First-principles data

| Compound | Space group | expt. | Method | Remark | Average volume per atom [Å^3/atom] |
|---|---|---|---|---|---|
| La2Os4GaCu3C2 | I4mm | - | r2SCAN | - | 16 |
| TiNi5 | Cmmm | - | EAM (force field) | - | 12 |
| Sc2TiNbGe2 | P-4m2 | - | r2SCAN | - | 19 |
| Ta12SnAu3 | Fm-3 | - | PET-MAD-S 1.6 (machine-learned potential) | - | 18 |
| Cs2PdTeSe | Pmc2_1 | - | vdW-DF3-opt1 | - | 34 |
| Hf2Sb | Fmmm | - | r2SCAN | - | 22 |
| Mg2SnGe2O8 | C2/m | - | HSE06 | - | 11 |
| SrPb2O2Cl2 | C2/m | - | rev-vdW-DF2 | - | 24 |
| Sn2SeSTe2 | Pm | - | LDA | doubtful: this method may have relaxed the cell to another structure than the given one | 27 |
| Mn4Al3GaGe4 | I4mm | - | PBEsol | - | 14 |
| RhAlIn2 | Pnma | - | r2SCAN | - | 19 |
| TiAuAl | F-43m | - | HSE06 | - | 18 |
| SrCaCl4 | Cmmm | - | LDA | - | 29 |
| RhNi3Al4 | P4/mmm | - | r2SCAN+rVV10 | - | 12 |
| TaTiNb2Zn12 | I4/mmm | - | PBEsol | - | 14 |
| FeNi5 | Pmmm | - | PET-OMat-S (machine-learned potential) | - | 11 |
| Fe3Ge2 | R-3m | - | MACE-MPA-0 (machine-learned potential) | - | 14 |
| MgSc4Ag | P4/mmm | - | PBEsol | - | 22 |
| Y2Sb | P4/nmm | - | PBEsol | - | 27 |
| HfIrSb | P-42m | - | vdW-DF3-opt2 | - | 21 |
| CuS2 | R-3m | CuS2 (P21): volume 15.46 Å³/atom (293 K, diffraction) | r2SCAN | - | 17 |
| MgPt4Pd4 | I4/mmm | - | EAM (force field) | - | 15 |
| FePtPdNi | I-4m2 | - | PET-OMat-S (machine-learned potential) | - | 13 |
| Sc3Te2Se2 | C2/m | - | MACE-MPA-0 (machine-learned potential) | - | 26 |
| Sc4NiPt3Se14 | R-3m | - | PET-OMat-S (machine-learned potential) | - | 22 |
| Fe4NiAl5 | P4/mmm | - | MACE-MPA-0 (machine-learned potential) | - | 12 |
| LaAlNb2O8 | P2 | - | HSE06 | - | 12 |
| Zr5Se4 | I4/m | - | PBEsol | - | 21 |
| LaAu | Pnma | - | PET-MAD-S 1.6 (machine-learned potential) | - | 27 |
| Pb3SrO4 | Cmmm | - | MACE-MPA-0 (machine-learned potential) | - | 18 |
| PtCoGe | P3m1 | - | PBEsol | - | 13 |
| NbV3Te8 | R-3m | - | r2SCAN+D3(BJ) | - | 27 |